compound & space group & case & theory & remark & result & lab value \\
\hline
PtIrAl & P3m1 & on the lattice of PtCuAl & DFT (PBE) & - & mean nearest-neighbour distance 2.520 angstrom; mean Ir-site bond distance (CN = 12) 2.765 angstrom & - \\
Ni3Ag3Sn2 & Pmm2 & - & MACE-MPA-0 (machine-learned potential) & - & polycrystalline shear modulus in the Voigt-Reuss-Hill approximation 26.25 GPa; E_Hill 72.20 GPa & - \\
Sn2GeSiO8 & Cmmm & +3% biaxial strain in the (001) plane & hybrid DFT (HSE06) & - & computed band gap 2.52 eV & - \\
Cd3SSeTe & Imm2 & - & Stillinger-Weber (force field) & - & polycrystalline shear modulus in the Voigt-Reuss-Hill approximation 27.72 GPa; E_Hill 70.27 GPa; ν_H 0.267; aggregate compressional wave velocity V_P 3.961 km/s; polycrystalline shear wave velocity 2.232 km/s; θ_D from elastic constants 241.6 K & - \\
HfCo2NiSi4 & Pm & - & DFT (PBEsol) & - & DOS near E_F (about ±0.2 eV) 0.540 states/eV per atom & - \\
Pb2SnGeF8 & P4mm & - & DFT-LDA & - & electron effective mass m* 1.17 m_0 & - \\
Fe7Co5Ni2 & P2/m & - & EAM (force field) & - & B_0 170 GPa & - \\
AgInMn2O6 & C2/c & - & PBE+U & - & heat of formation -1.56 eV/atom & - \\
tetragonal rutile SnO2 & - & +1.5% shear strain between [100] and [001] & DFT (PBE) & - & min. optical phonon freq. at Γ (imag. as negative) 108.8 1/cm & - \\
In2PSb & P-4m2 & at 3 GPa & DFT (PBEsol) & - & computed band gap 0.00 eV & - \\
BiIn2GaO6 & R3 & - & DFT (r2SCAN) & doubtful & electron effective mass m* 0.98 m_0 & - \\
PtNiSi & F-43m & - & LAK & - & computed band gap 0.00 eV & PtNiSi (P-62m): band gap 0 eV (metallic, no gap) \\
TiHfCN & P4/mmm & +1.5% biaxial strain in the (001) plane & optB88-vdW & - & DOS near E_F (about ±0.2 eV) 0.299 states/eV per atom; Fermi-surface average of v_F 6.536 10⁵ m/s; energy difference ΔE with respect to the unstrained lattice 9.711 meV atom⁻¹; mean in-plane stress σ_∥ (positive = tensile) 9.021 GPa & - \\
cubic SrTiO3 & - & +2% biaxial strain in the (001) plane & DFT (PBE) & - & energy difference ΔE with respect to the unstrained lattice 10.46 meV atom⁻¹; mean in-plane stress σ_∥ (positive = tensile) 6.453 GPa & - \\
MgZnSn2O6 & R3 & at 6 GPa & PET-OMAD-S (machine-learned potential) & - & atomic volume 11.0 Å^3/atom & - \\
zinc-blende CdSe & - & - & DFT (PBE) & - & B_0 44 GPa & CdSe (P63mc): bulk modulus 53 GPa \\
Zr2CN & Pmmn & - & DFT-LDA & doubtful: it includes the strain energy of another functional's geometry & total energy with respect to the Pm-ordered phase -3.207 meV atom⁻¹ & - \\
Ru4SnSi3 & R3 & - & HSE06@PBE & doubtful: the step to a band edge, which was taken from another method's bands, may not hold here & computed lowest direct bandgap 0.265 eV & - \\
Cd2AlO4 & Fd-3m & - & PET-OMat-S (machine-learned potential) & - & B_0 130 GPa & - \\
SrInCrO4 & I4mm & - & DFT (r2SCAN) & not the ground state & unit-cell edge length a 3.833 angstrom; c-axis lattice parameter 11.81 angstrom; mass per unit volume 6.095 g cm⁻³; mean nearest-neighbour distance 2.024 angstrom & - \\
YZrCl2 & - & two-dimensional structure, +3.6% biaxial strain in its plane & DFT (PBE) & - & min. optical phonon freq. at Γ (imag. as negative) 74.69 1/cm & - \\
Y2BiAlO6 & Fm-3m & at 20 GPa & MACE-MPA-0 (machine-learned potential) & - & atomic volume 12.1 Å^3/atom & - \\
ZnHgS2 & R3m & - & DFT (PBE) & - & heat of formation -0.43 eV/atom & - \\
1T-SnSe2 & - & -2% biaxial strain in the (0001) plane & LDA+SOC & - & energy difference ΔE with respect to the unstrained lattice 7.477 meV atom⁻¹; mean in-plane stress σ_∥ (positive = tensile) -2.513 GPa & - \\